rev-vdW-DF2 predicts that cubic WO3 has a Hill-averaged shear modulus GH of 131.0 GPa, a VRH-averaged elastic modulus E of 332.5 GPa, an energy relative to the P4/nmm phase of 22.78 meV per atom, a VRH Poisson's ratio of 0.269 and a longitudinal acoustic velocity (polycrystalline average) of 7.686 km/s. LAK predicts that TiWCr2C2 (P4mm, no. 99) (+1.5% uniaxial strain along [110], other dimensions held) has a D(E) averaged from about 0.2 eV below to about 0.2 eV above EF of 0.560 states/eV per atom. MACE-MPA-0 (machine-learned potential) gives CaAu2Se4 (I4_1/a, no. 88) a lowest optical-branch frequency at the BZ center (negative for an imaginary mode) of 45.51 cm-1. MACE-MPA-0 (machine-learned potential) gives InB3As4 (R3m, no. 160) (at 3 GPa) a cell volume per atom of 16.5 Å^3/atom. DFT (PBE) predicts that NaLiS2 (P6_3/mmc, no. 194) (+0.8% uniaxial strain along [1-100]) has a hole conductivity effective mass (directional harmonic mean) of 0.737 m_0. hybrid DFT (HSE06) predicts that ThGeO4 (I4_1/amd, no. 141) (-3% uniaxial strain along [100], other dimensions held) has a theoretical smallest direct gap of 6.012 eV. RPBE gives Sc3In2N5 (C2/m, no. 12) a cell volume per atom of 12.5 Å^3/atom. PBE+U gives HfSnO4 (Pmc2_1, no. 26) (on the lattice of HfTiO4) (remark: doubtful) a hole conductivity effective mass (directional harmonic mean) of 5.518 m_0. DFT (r2SCAN) predicts that MgSn3O4 (Amm2, no. 38) (remark: doubtful) has a hole conductivity effective mass (directional harmonic mean) of 0.882 m_0. DFT (PBE) gives Sr2TiSnO6 (P4/mmm, no. 123) (+1% uniaxial strain along [100], other dimensions held) a theoretical band gap of 2.79 eV. PET-MAD-S 1.6 (machine-learned potential) gives CaCH2O3Cl (C2/m) (+2% biaxial strain in the (001) plane, other dimensions held) a strain energy of 4.186 meV per atom and a mean in-plane stress σ∥ (positive = tensile) of 2.705 GPa. HSE06@PBE gives alpha-LiAlO2 (+0.5% uniaxial strain along [0001]) a theoretical band gap of 8.30 eV. DFT (PBEsol) predicts that Cr3MnSe4 (P2/m) (remark: not the ground state) has a mean nearest-neighbour distance of 2.573 Å, a b lattice parameter of 3.702 Å, a c-axis lattice parameter of 6.417 Å, a β angle of the conventional unit cell of 90.05 degrees and a Se-site bond length averaged over the 6 nearest neighbours of 2.588 Å. DFT (PBE) gives HfZrSi2 (Pmc21) (+1.6% biaxial strain in the (010) plane, other dimensions held) a mean nearest-neighbour distance of 2.625 Å, a minimum distance from Hf to its nearest neighbors of 2.748 Å and a longest Hf bond length in the first coordination shell of 2.941 Å. DFT (PBEsol) gives Ta2Nb3C5 (C2/m, no. 12) a cell volume per atom of 11.0 Å^3/atom. DFT (PBEsol) predicts that Ag3Cu2AuSn2 (R3m, no. 160) has a formation enthalpy of 0.04 eV atom⁻¹. DFT (PBEsol) gives CoPb (Pm-3m) a formation enthalpy of 0.55 eV atom⁻¹. DFT (PBEsol) predicts that Li3CuB4C4 (P2/m, no. 10) (-1.5% uniaxial strain along [001]) has a cell volume per atom of 7.6 Å^3/atom. As measured, CoPt (P4/mmm) has an ordered moment of 1.7 μB (powder, for Co, neutron diffraction). optB88-vdW predicts that Bh CoPt (P-6m2, no. 187) has a D(E) averaged from about 0.2 eV below to about 0.2 eV above EF of 1.011 states/eV per atom, an average Fermi velocity of 3.657 10⁵ m/s, a spin polarisation in the vicinity of the Fermi level of -63.76 % and a highest spin magnetic moment among all atomic sites of 1.844 Bohr magnetons. HSE06@PBE gives GeSi2N4 (R3m) a theoretical smallest direct gap of 4.039 eV. DFT (PBE) gives TiIr3O8 (C2/m, no. 12) a D(E) averaged from about 0.4 eV below to about 0.4 eV above EF of 0.425 states/eV per atom. DFT (PBEsol) predicts that NbW2SiGe5 (Cm, no. 8) has a Nb-site bond length averaged over the 10 nearest neighbours of 2.711 Å. MACE-MPA-0 (machine-learned potential) predicts that GeHf2O6 (C222) has a cell volume per atom of 22.2 Å^3/atom. Measurements on VNi3 (D022, I4/mmm) at ambient pressure find a = 3.542, c = 7.173 Å. DFT (PBEsol) predicts that D022 VNi3 (at 6 GPa) has a lattice parameter along the a axis of 3.459 Å, a c-axis lattice parameter of 7.064 Å, a crystallographic density Dx of 8.922 g/cm^3 and a mean nearest-neighbour distance of 2.446 Å.